Relaxed structures from a DFT study of Ru on Zr's site in ZrSiO4 (I41/amd)

They can include metastable forms and reference structures, such as a clean host or a free molecule. Learned potentials proposed many of the starting structures, and made any amorphous part.

A periodic cell (O168RuSi42Zr41, charge +2, atomic moments summing to 1.9 μB), relaxed in r2SCAN:
252
Lattice="-13.2452 0 5.988 -6.6226 -13.2452 0 3.3113 3.3113 14.9701" pbc="T T T"
O -4.683 -8.271 0.356
Si -3.319 -4.971 0.751
O -6.624 -10.237 1.13
O -6.622 -12.711 1.167
O -9.938 -12.796 1.829
O -3.333 -6.2 1.817
O -3.311 -3.754 1.825
Si -6.623 -11.486 2.234
Zr -3.309 -1.651 2.242
Si -6.622 -4.984 2.266
O -7.784 -8.25 2.587
O -5.466 -8.255 2.587
O -5.405 -1.666 2.666
O -1.216 -1.632 2.663
O -12.023 -11.569 3.319
O -7.843 -11.517 3.303
O -5.403 -11.513 3.302
O -7.845 -4.995 3.314
O -5.398 -4.993 3.314
Zr -9.935 -11.596 3.743
Zr -9.943 -4.951 3.747
Zr -3.298 -4.952 3.746
Si -6.623 -1.655 3.742
Si -6.625 -8.261 3.763
O -9.905 -9.48 4.156
O -9.906 -7.065 4.156
O -3.343 -7.066 4.155
O -9.931 -2.874 4.171
O -3.31 -2.869 4.164
O -3.309 -0.432 4.165
O -13.274 -9.489 4.823
O -6.627 -9.484 4.793
O -13.276 -7.06 4.823
O -6.623 -7.041 4.798
O -6.622 -2.878 4.812
O -6.622 -0.435 4.812
O 0.003 -0.416 4.805
Zr -13.247 -11.591 5.24
Zr -6.622 -11.595 5.238
Si -9.928 -8.273 5.249
Zr -13.248 -4.958 5.245
Si -9.932 -1.651 5.242
Si -3.31 -1.651 5.24
Zr -6.621 -4.942 5.258
O -17.78 -11.592 5.665
O -15.34 -11.581 5.663
O -11.151 -11.573 5.661
O -8.713 -11.584 5.657
O -11.153 -4.976 5.663
O -8.714 -4.965 5.662
O -4.527 -4.966 5.66
O -2.089 -4.973 5.658
O -15.456 -8.276 6.329
O -11.162 -8.273 6.3
O -8.707 -8.271 6.314
O -4.545 -8.274 6.311
O -8.712 -1.65 6.315
O -4.531 -1.652 6.311
O -11.154 -1.644 6.313
O -2.089 -1.65 6.311
Si -16.559 -11.583 6.735
Si -9.932 -11.583 6.737
Zr -13.246 -8.272 6.722
Si -9.933 -4.965 6.739
Si -3.306 -4.968 6.735
Zr -13.243 -1.64 6.746
Zr -6.621 -1.644 6.743
Zr -6.622 -8.272 6.769
O -13.255 -10.354 7.16
O -6.624 -10.364 7.153
O -13.255 -6.182 7.16
O -6.618 -6.179 7.16
O -13.245 -3.737 7.162
O -6.618 -3.741 7.165
O -6.621 0.449 7.158
O 0.001 0.443 7.157
O -16.573 -10.35 7.799
O -9.929 -10.36 7.807
O -9.93 -6.186 7.81
O -3.31 -6.186 7.811
O -9.934 -3.744 7.808
O -3.306 -3.748 7.806
O -3.31 0.443 7.811
O -9.932 0.45 7.817
Si -13.245 -11.577 8.233
Si -6.623 -11.584 8.232
Zr -9.932 -8.274 8.243
Zr -3.305 -8.279 8.237
Si -13.243 -4.959 8.234
Si -6.619 -4.961 8.238
Zr -9.93 -1.652 8.232
Zr -3.308 -1.649 8.229
Zr -16.492 -8.279 8.261
O -12.024 -8.27 8.644
O -12.027 -1.631 8.649
O -14.452 -8.27 8.655
O -7.837 -8.268 8.665
O -5.402 -8.269 8.665
O -5.4 -1.651 8.658
O -1.218 -1.655 8.658
O -7.839 -1.646 8.661
O -14.468 -11.572 9.303
O -12.026 -11.579 9.306
O -14.465 -4.969 9.303
O -12.024 -4.961 9.307
O -7.838 -4.964 9.309
O -5.4 -4.966 9.313
O -1.22 1.662 9.305
O 1.219 1.66 9.305
Zr -16.554 -11.598 9.729
Zr -9.933 -11.584 9.731
Si -13.225 -8.27 9.734
Si -6.619 -8.271 9.743
Zr -9.931 -4.962 9.73
Zr -3.308 -4.96 9.722
Si 0.001 -1.655 9.731
Si -13.243 -1.64 9.727
Si -6.619 -1.65 9.732
O -16.587 -9.481 10.141
O -3.31 -2.877 10.141
O -9.933 -9.491 10.157
O -9.93 -7.054 10.157
O -3.308 -7.051 10.173
O -9.932 -2.872 10.152
O -9.939 -0.433 10.157
O -3.311 -0.435 10.169
O -13.24 -9.49 10.801
O -6.627 -9.495 10.807
O -6.615 -7.052 10.817
O -13.239 -7.05 10.801
O -13.244 -2.861 10.798
O -6.622 -2.869 10.81
O -6.612 -0.432 10.809
O -0.01 -0.439 10.81
Zr -13.243 -11.583 11.227
Si -16.567 -8.274 11.236
Si -9.93 -8.273 11.232
Si -3.309 -8.292 11.221
Zr -13.235 -4.957 11.229
Zr -6.616 -4.96 11.226
Si -9.935 -1.655 11.228
Si -3.311 -1.669 11.219
Zr 0.001 1.658 11.226
O -17.777 -11.585 11.643
O -15.339 -11.581 11.645
O -11.138 -4.961 11.657
O -8.69 -4.962 11.662
O -4.526 -4.923 11.668
O -2.096 -4.92 11.667
O 2.091 1.65 11.651
O -4.53 1.661 11.655
O -2.09 1.659 11.654
O -15.34 -8.274 12.293
O -11.148 -8.271 12.306
O -8.71 -8.271 12.306
O -4.533 -8.321 12.289
O -11.151 -1.657 12.304
O -8.713 -1.657 12.3
O -4.517 -1.698 12.317
O -2.105 -1.7 12.317
Si -16.557 -11.586 12.72
Zr -13.239 -8.274 12.727
Zr -6.619 -8.288 12.731
Si -9.915 -4.962 12.725
Si -3.312 -5.025 12.73
Zr -13.243 -1.65 12.727
Zr -6.631 -1.645 12.725
Zr 0.009 -1.647 12.724
Si -3.31 1.669 12.723
O -13.243 -10.368 13.15
O -13.242 -6.182 13.146
O -13.243 -3.742 13.147
O -6.624 -10.373 13.151
O -6.54 -6.185 13.17
O -6.555 -3.738 13.17
O -6.612 0.436 13.152
O -0.01 0.431 13.157
O -3.306 -6.3 13.694
O -16.56 -10.365 13.79
O -9.93 -10.37 13.809
O -9.906 -6.176 13.807
O -9.905 -3.749 13.808
O -9.931 0.439 13.794
O -3.31 0.44 13.796
O -3.314 -3.891 13.952
Zr -9.931 -8.276 14.223
Zr -3.31 -8.316 14.199
Si -13.239 -4.963 14.218
Si -6.521 -4.961 14.221
Zr -9.933 -1.648 14.224
Zr -3.312 -1.61 14.193
Si -6.619 1.658 14.223
Si -0.001 1.655 14.225
O -14.461 -8.271 14.645
O -12.021 -8.266 14.649
O -7.838 -8.269 14.648
O -12.022 -1.656 14.65
O -7.83 -1.658 14.644
O -5.397 -8.279 14.65
O -5.383 -1.668 14.658
O -1.239 -1.67 14.657
O -14.455 -4.965 15.299
O -12.015 -4.964 15.289
O -7.724 -4.966 15.315
O -5.252 -4.961 15.328
O -5.396 1.649 15.295
O -7.838 1.655 15.296
O -1.222 1.651 15.299
O 1.219 1.662 15.299
Si -13.242 -8.273 15.72
Si -6.619 -8.271 15.72
Zr -9.938 -4.965 15.701
Si -6.615 -1.66 15.721
Zr -9.934 1.653 15.714
Zr -3.311 1.669 15.73
Ru -3.312 -4.87 15.834
O -16.554 -9.499 16.125
O -9.931 -9.493 16.148
O -9.925 -7.048 16.144
O -9.923 -2.886 16.145
O -3.31 -2.933 16.133
O -3.311 -0.498 16.126
O -9.93 -0.443 16.141
O -13.235 -9.497 16.788
O -13.249 -7.054 16.798
O -6.605 -7.039 16.785
O -13.242 -2.874 16.796
O -6.6 -2.891 16.786
O -6.621 -0.445 16.798
Si -9.933 -8.269 17.217
Zr -13.254 -4.964 17.21
Zr -6.693 -4.967 17.245
Si -9.932 -1.662 17.214
Zr -6.627 1.658 17.212
O -11.177 -4.965 17.64
O -8.738 -4.964 17.645
O -4.527 1.641 17.634
O -8.715 1.651 17.641
O -15.331 -8.321 18.277
O -11.153 -8.267 18.29
O -11.152 -1.662 18.288
O -8.713 -1.671 18.289
Zr -13.246 -8.288 18.713
Si -9.969 -4.964 18.716
Si -9.935 1.642 18.712
O -6.617 2.874 19.134
O -13.327 -6.185 19.154
O -13.312 -3.74 19.155
O -9.935 0.429 19.79
O -9.935 2.854 19.797
Si -13.349 -4.962 20.207
O -12.037 -1.659 20.632

A periodic cell (O168RuSi42Zr41, charge -4), relaxed in r2SCAN:
252
Lattice="-13.2452 0 5.988 -6.6226 -13.2452 0 3.3113 3.3113 14.9701" pbc="T T T"
O -4.545 -8.28 0.284
Si -3.314 -4.971 0.754
O -6.619 -12.808 1.212
O -6.531 -10.372 1.172
Ru -6.312 -8.281 1.411
O -9.938 -12.827 1.812
O -3.354 -6.182 1.83
O -3.301 -3.739 1.809
Si -6.598 -11.559 2.256
Si -6.592 -4.995 2.261
Zr -3.309 -1.668 2.256
O -5.402 -1.657 2.674
O -1.217 -1.652 2.677
O -7.911 -8.28 2.815
O -12.037 -11.615 3.314
O -7.838 -11.579 3.316
O -7.835 -4.973 3.319
O -5.391 -4.988 3.364
Zr -9.929 -11.573 3.736
Si -6.429 -8.272 3.69
Zr -9.922 -4.988 3.745
Si -6.623 -1.667 3.744
Zr -3.277 -5.013 3.766
O -4.769 -8.235 3.934
O -9.978 -9.517 4.195
O -9.975 -7.04 4.199
O -9.937 -2.878 4.166
O -3.311 -2.869 4.167
O -3.309 -0.431 4.17
O -13.232 -9.506 4.798
O -6.705 -9.498 4.843
O -6.73 -7.053 4.847
O -13.23 -7.044 4.8
O -6.62 -2.882 4.819
O -6.628 -0.442 4.812
O -0.002 -0.423 4.819
Zr -13.25 -11.581 5.232
Zr -6.622 -11.536 5.238
Si -9.97 -8.28 5.241
Zr -13.243 -4.962 5.24
Zr -6.619 -5.017 5.242
Si -9.931 -1.659 5.237
Si -3.307 -1.654 5.238
O -17.761 -11.615 5.633
O -15.335 -11.574 5.668
O -11.16 -11.605 5.664
O -8.719 -11.6 5.668
O -4.516 -4.98 5.687
O -11.155 -4.944 5.672
O -8.717 -4.945 5.673
O -2.054 -4.831 5.721
O -15.317 -8.278 6.214
O -11.188 -8.277 6.326
O -8.766 -8.282 6.335
O -11.149 -1.652 6.31
O -8.711 -1.661 6.309
O -4.527 -1.652 6.311
O -2.088 -1.652 6.314
O -4.533 -8.273 6.381
Si -16.567 -11.586 6.732
Si -9.94 -11.592 6.732
Zr -6.653 -8.276 6.703
Si -9.935 -4.952 6.741
Zr -6.62 -1.666 6.727
Zr -13.244 -1.615 6.73
Zr -13.314 -8.273 6.755
Si -3.296 -4.943 6.753
O -13.237 -10.389 7.151
O -6.636 -10.367 7.178
O -13.236 -6.157 7.156
O -6.637 -6.187 7.179
O -13.231 -3.719 7.155
O -6.62 -3.746 7.171
O -6.612 0.422 7.154
O 0.004 0.438 7.17
O -16.604 -10.377 7.81
O -9.944 -10.378 7.811
O -9.94 -6.172 7.814
O -3.287 -6.16 7.824
O -9.932 -3.734 7.815
O -3.339 -3.727 7.831
O -9.926 0.43 7.792
O -3.314 0.435 7.806
Si -13.236 -11.603 8.225
Zr -16.892 -8.28 8.178
Zr -9.972 -8.276 8.222
Zr -3.331 -8.277 8.187
Si -6.627 -4.965 8.24
Si -13.232 -4.938 8.226
Zr -3.311 -1.653 8.243
Zr -9.934 -1.636 8.241
Si -0.003 1.656 8.238
O -14.473 -8.277 8.581
O -12.036 -8.277 8.682
O -7.876 -8.278 8.659
O -5.426 -8.283 8.669
O -7.84 -1.657 8.656
O -5.404 -1.651 8.658
O -12.02 -1.646 8.663
O -1.215 -1.647 8.657
O -18.64 -11.568 9.345
O -14.445 -11.64 9.302
O -12.017 -11.592 9.3
O -12.013 -4.955 9.3
O -7.848 -4.959 9.311
O -5.409 -4.97 9.308
O -14.44 -4.9 9.305
O -1.225 1.648 9.309
O 1.212 1.661 9.315
Zr -9.938 -11.587 9.732
Zr -16.527 -11.539 9.748
Si -13.314 -8.276 9.701
Si -6.652 -8.281 9.722
Zr -9.933 -4.966 9.738
Zr -3.314 -4.973 9.749
Si -6.623 -1.653 9.731
Si -13.241 -1.64 9.734
Si 0.005 -1.646 9.727
O -3.314 -0.43 10.142
O -9.947 -9.504 10.159
O -9.949 -7.057 10.161
O -3.325 -7.064 10.155
O -9.93 -2.874 10.164
O -3.31 -2.859 10.161
O -9.926 -0.438 10.151
O -16.212 -9.623 10.278
O -16.173 -6.916 10.297
O -13.279 -9.497 10.79
O -6.664 -9.502 10.798
O -13.274 -7.057 10.791
O -6.653 -7.063 10.799
O -13.223 -2.86 10.808
O -6.627 -2.876 10.796
O -6.62 -0.437 10.802
O 0.014 -0.425 10.796
Si -16.672 -8.267 11.112
Zr -13.252 -11.587 11.226
Si -9.965 -8.282 11.229
Si -3.328 -8.292 11.219
Zr -13.252 -4.966 11.222
Zr -6.611 -4.97 11.238
Si -9.924 -1.647 11.228
Si -3.311 -1.64 11.234
Zr -0.003 1.661 11.236
O -11.161 -4.967 11.647
O -4.538 -4.964 11.626
O -2.099 -4.967 11.613
O -17.765 -11.581 11.669
O -8.725 -4.968 11.658
O -8.681 1.537 11.699
O -4.533 1.639 11.655
O -2.096 1.637 11.659
O 2.09 1.674 11.658
O -15.406 -8.284 12.325
O -11.187 -8.289 12.293
O -8.739 -8.283 12.299
O -4.566 -8.329 12.266
O -8.707 -1.657 12.305
O -11.146 -1.642 12.299
O -4.547 -1.607 12.276
O -2.07 -1.595 12.271
Zr -13.344 -8.279 12.695
Zr -6.628 -8.269 12.723
Si -9.947 -4.971 12.728
Si -3.315 -4.966 12.733
Zr -6.604 -1.664 12.728
Zr -0.009 -1.66 12.725
Zr -13.237 -1.642 12.716
Si -9.922 1.632 12.733
Si -3.317 1.623 12.735
O -13.257 -10.377 13.144
O -13.254 -6.179 13.141
O -6.638 -6.183 13.135
O -6.634 -3.752 13.135
O 0.019 0.441 13.148
O -6.638 -10.371 13.151
O -13.205 -3.732 13.156
O -6.601 0.427 13.16
O -3.315 -6.291 13.61
O -3.305 -3.642 13.612
O -16.54 -10.399 13.807
O -9.94 -10.387 13.791
O -9.969 -6.199 13.787
O -9.966 -3.744 13.789
O -9.956 0.42 13.817
O -3.316 0.415 13.816
Zr -9.963 -8.291 14.208
Zr -3.313 -8.176 14.239
Si -13.238 -4.961 14.216
Si -6.636 -4.968 14.234
Zr -3.299 -1.759 14.248
Zr -9.929 -1.663 14.227
Si -6.622 1.652 14.22
Si 0.001 1.656 14.224
O -14.478 -8.285 14.645
O -12.041 -8.289 14.635
O -7.86 -8.288 14.643
O -5.421 -8.281 14.643
O -12.022 -1.642 14.644
O -1.196 -1.632 14.622
O -7.843 -1.652 14.652
O -5.406 -1.663 14.651
O -7.926 -4.968 15.227
O -12.028 -4.977 15.296
O -5.485 -4.968 15.332
O -14.464 -4.947 15.277
O -7.842 1.644 15.293
O -1.22 1.649 15.293
O -5.406 1.663 15.296
O 1.22 1.661 15.295
Si -13.254 -8.286 15.706
Si -6.637 -8.288 15.716
Zr -9.926 -4.976 15.738
Si -6.62 -1.654 15.724
Zr -3.311 1.618 15.714
Zr -9.936 1.665 15.72
O -16.569 -9.508 16.127
O -9.946 -9.518 16.138
O -9.953 -7.079 16.138
O -9.942 -2.866 16.145
O -3.212 -2.874 16.15
O -9.933 -0.43 16.154
O -3.302 -0.437 16.185
O -13.244 -9.506 16.78
O -13.252 -7.065 16.774
O -6.658 -7.088 16.803
O -13.237 -2.868 16.778
O -6.65 -2.851 16.811
O -6.617 -0.423 16.785
Si -9.944 -8.298 17.21
Zr -13.26 -4.968 17.206
Zr -6.521 -4.97 17.171
Si -9.933 -1.65 17.222
Zr -6.622 1.653 17.219
O -8.711 -4.969 17.621
O -4.533 1.648 17.644
O -8.716 1.671 17.646
O -11.157 -4.967 17.651
O -15.334 -8.333 18.252
O -11.165 -8.291 18.282
O -11.156 -1.649 18.289
O -8.715 -1.637 18.293
Zr -13.268 -8.275 18.704
Si -9.916 -4.964 18.707
Si -9.936 1.685 18.723
O -13.273 -6.187 19.102
O -13.272 -3.748 19.103
O -6.607 2.869 19.133
O -9.939 0.45 19.78
O -9.936 2.895 19.801
Si -13.268 -4.968 20.189
O -12.019 -1.67 20.644

A periodic cell (O168RuSi42Zr41, charge -3, atomic moments summing to 1 μB), relaxed in r2SCAN with forces of up to 0.14 eV/Å left:
252
Lattice="-13.2452 0 5.988 -6.6226 -13.2452 0 3.3113 3.3113 14.9701" pbc="T T T"
O -4.513 -8.278 0.39
Si -3.309 -4.971 0.755
O -6.615 -12.775 1.196
O -6.531 -10.325 1.202
Ru -6.333 -8.279 1.387
O -9.936 -12.825 1.811
O -3.322 -6.188 1.833
O -3.303 -3.747 1.819
Si -6.596 -11.547 2.261
Si -6.592 -5.006 2.265
Zr -3.309 -1.663 2.253
O -5.402 -1.668 2.671
O -1.215 -1.642 2.672
O -7.887 -8.279 2.781
O -12.038 -11.614 3.315
O -7.836 -11.576 3.316
O -7.833 -4.977 3.319
O -5.384 -4.994 3.356
Zr -9.931 -11.576 3.733
Si -6.431 -8.275 3.695
Zr -9.925 -4.983 3.742
Si -6.622 -1.672 3.743
Zr -3.273 -4.996 3.767
O -4.76 -8.259 3.851
O -9.959 -9.513 4.182
O -9.959 -7.044 4.186
O -9.937 -2.875 4.167
O -3.306 -2.869 4.168
O -3.31 -0.432 4.168
O -13.231 -9.503 4.802
O -6.699 -9.501 4.83
O -6.711 -7.053 4.832
O -13.229 -7.049 4.803
O -6.617 -2.886 4.818
O -6.627 -0.446 4.809
O 0.003 -0.421 4.818
Zr -13.247 -11.588 5.23
Zr -6.621 -11.544 5.24
Si -9.951 -8.279 5.232
Zr -13.241 -4.956 5.239
Zr -6.618 -5.012 5.243
Si -9.93 -1.657 5.239
Si -3.304 -1.652 5.239
O -17.766 -11.599 5.65
O -15.334 -11.576 5.669
O -11.158 -11.597 5.662
O -8.717 -11.599 5.665
O -11.154 -4.952 5.669
O -8.715 -4.951 5.669
O -4.512 -4.995 5.677
O -2.059 -4.856 5.709
O -15.314 -8.277 6.239
O -11.172 -8.278 6.313
O -8.752 -8.279 6.33
O -8.71 -1.658 6.311
O -4.526 -1.653 6.311
O -11.149 -1.647 6.312
O -2.087 -1.649 6.315
O -4.535 -8.276 6.353
Si -16.56 -11.582 6.737
Si -9.937 -11.591 6.731
Zr -13.274 -8.273 6.727
Zr -6.647 -8.277 6.699
Si -9.934 -4.956 6.739
Zr -6.618 -1.668 6.728
Zr -13.244 -1.61 6.73
Si -3.297 -4.949 6.751
O -6.608 0.425 7.149
O -13.24 -10.381 7.154
O -6.633 -10.368 7.172
O -13.24 -6.162 7.156
O -6.635 -6.189 7.172
O -13.229 -3.719 7.152
O -6.617 -3.749 7.168
O 0.009 0.439 7.169
O -16.572 -10.367 7.815
O -9.94 -10.374 7.807
O -9.939 -6.176 7.811
O -3.292 -6.166 7.822
O -9.932 -3.736 7.812
O -3.336 -3.73 7.824
O -9.928 0.438 7.802
O -3.312 0.436 7.805
Si -13.232 -11.602 8.223
Zr -9.957 -8.276 8.224
Zr -3.328 -8.278 8.189
Si -6.626 -4.968 8.238
Si -13.231 -4.937 8.223
Zr -3.309 -1.654 8.242
Zr -9.932 -1.641 8.237
Si -0.001 1.657 8.238
Zr -16.638 -8.277 8.253
O -14.463 -8.277 8.588
O -12.041 -8.276 8.665
O -7.869 -8.28 8.657
O -5.423 -8.284 8.658
O -7.839 -1.657 8.655
O -5.402 -1.652 8.655
O -1.216 -1.651 8.66
O -12.021 -1.636 8.658
O -18.631 -11.56 9.34
O -14.441 -11.64 9.3
O -12.014 -11.591 9.298
O -12.014 -4.956 9.298
O -7.849 -4.964 9.307
O -5.409 -4.973 9.306
O -14.439 -4.904 9.303
O -1.223 1.65 9.307
O 1.216 1.661 9.313
Zr -16.52 -11.556 9.749
Zr -9.934 -11.587 9.73
Si -13.289 -8.277 9.712
Si -6.643 -8.283 9.72
Zr -9.933 -4.969 9.736
Si -6.621 -1.656 9.728
Si 0.005 -1.651 9.731
Si -13.24 -1.635 9.732
Zr -3.317 -4.974 9.75
O -3.313 -0.429 10.142
O -16.178 -9.599 10.241
O -9.949 -9.503 10.155
O -9.952 -7.06 10.157
O -3.324 -7.065 10.155
O -16.161 -6.95 10.248
O -9.933 -2.874 10.159
O -3.311 -2.862 10.16
O -9.925 -0.439 10.152
O -13.268 -9.5 10.788
O -6.654 -9.505 10.796
O -13.266 -7.055 10.789
O -6.645 -7.065 10.796
O -13.225 -2.857 10.804
O -6.625 -2.877 10.795
O -6.617 -0.44 10.801
O 0.013 -0.429 10.799
Si -16.662 -8.273 11.112
Si -9.964 -8.283 11.229
Si -3.326 -8.292 11.218
Zr -13.248 -4.96 11.223
Zr -6.617 -4.973 11.236
Si -9.925 -1.651 11.229
Si -3.31 -1.641 11.231
Zr -6.623 1.65 11.226
Zr 0 1.659 11.232
O -11.163 -4.967 11.645
O -4.543 -4.965 11.633
O -2.104 -4.967 11.616
O -17.758 -11.566 11.661
O -8.73 -4.97 11.654
O -8.683 1.55 11.691
O -4.53 1.641 11.653
O -2.095 1.64 11.657
O 2.091 1.671 11.658
O -15.406 -8.281 12.32
O -11.186 -8.291 12.294
O -8.738 -8.286 12.297
O -4.561 -8.326 12.271
O -8.709 -1.66 12.304
O -11.147 -1.645 12.3
O -4.543 -1.612 12.279
O -2.073 -1.597 12.275
Zr -13.336 -8.277 12.701
Zr -6.631 -8.272 12.719
Si -9.95 -4.973 12.727
Si -3.319 -4.967 12.736
Zr -6.607 -1.665 12.727
Zr -0.008 -1.66 12.73
Zr -13.238 -1.645 12.72
Si -9.92 1.636 12.733
Si -3.314 1.626 12.734
O -13.256 -10.377 13.144
O -13.258 -6.18 13.141
O -6.652 -6.187 13.132
O -6.647 -3.752 13.133
O -6.634 -10.372 13.151
O -13.216 -3.735 13.155
O -6.602 0.426 13.159
O 0.014 0.438 13.151
O -3.303 -6.286 13.623
O -3.296 -3.648 13.625
O -16.539 -10.395 13.805
O -9.94 -10.389 13.795
O -9.972 -6.2 13.786
O -9.969 -3.746 13.789
O -9.955 0.42 13.812
O -3.314 0.415 13.813
Zr -9.962 -8.291 14.21
Zr -3.315 -8.182 14.222
Si -13.246 -4.962 14.218
Si -6.655 -4.97 14.227
Zr -3.302 -1.753 14.231
Zr -9.931 -1.666 14.228
Si -6.621 1.651 14.22
Si 0.001 1.656 14.225
O -14.478 -8.28 14.648
O -12.042 -8.284 14.638
O -7.858 -8.29 14.64
O -5.416 -8.268 14.646
O -7.842 -1.65 14.649
O -12.023 -1.649 14.646
O -1.203 -1.647 14.638
O -5.401 -1.676 14.654
O -7.937 -4.969 15.233
O -14.47 -4.951 15.282
O -12.038 -4.976 15.3
O -5.51 -4.97 15.331
O -7.841 1.645 15.294
O -1.219 1.646 15.295
O -5.404 1.66 15.296
O 1.22 1.66 15.296
Si -13.255 -8.282 15.713
Si -6.637 -8.287 15.714
Zr -9.944 -4.978 15.732
Si -6.621 -1.654 15.721
Zr -3.311 1.616 15.715
Zr -9.935 1.663 15.719
O -16.568 -9.509 16.128
O -9.947 -9.522 16.14
O -9.956 -7.08 16.139
O -9.945 -2.87 16.146
O -3.213 -2.919 16.178
O -3.301 -0.468 16.169
O -9.935 -0.432 16.152
O -13.244 -9.504 16.783
O -13.254 -7.062 16.787
O -6.663 -7.086 16.802
O -13.241 -2.87 16.791
O -6.656 -2.853 16.808
O -6.615 -0.426 16.785
Si -9.946 -8.3 17.21
Zr -13.271 -4.968 17.221
Zr -6.552 -4.97 17.161
Si -9.936 -1.652 17.221
Zr -6.622 1.654 17.217
O -8.719 -4.97 17.62
O -4.531 1.637 17.641
O -8.715 1.669 17.645
O -11.169 -4.968 17.657
O -15.334 -8.334 18.257
O -11.165 -8.288 18.286
O -11.157 -1.653 18.292
O -8.718 -1.639 18.294
Zr -13.267 -8.275 18.709
Si -9.923 -4.965 18.704
Si -9.935 1.683 18.722
O -13.294 -6.186 19.135
O -13.293 -3.747 19.135
O -6.609 2.873 19.136
O -9.936 0.452 19.783
O -9.936 2.895 19.8
Si -13.282 -4.967 20.22
O -12.018 -1.666 20.644
